RbKAuAs (P21/m) by DFT-PBEsol → Hill-averaged shear modulus GH 9.92 GPa, Hill-averaged Young's modulus 25.78 GPa, Poisson's ratio νH in the Hill approximation 0.299, longitudinal sound velocity vl (polycrystalline) 2.521 km s⁻¹, transverse elastic wave velocity in the polycrystal 1.350 km s⁻¹
wurtzite BP (P63mc) by DFT-PBEsol → Hill-averaged shear modulus GH 163.9 GPa, Hill-averaged Young's modulus 372.1 GPa, single-crystal elastic constant C11 412.9 GPa, single-crystal elastic constant C12 63.15 GPa, single-crystal elastic constant C13 27.69 GPa, single-crystal elastic constant C33 465.1 GPa [expt.: BP (F-43m): shear modulus 136 GPa, Young's modulus 362 GPa (polycrystal, nanoindentation)]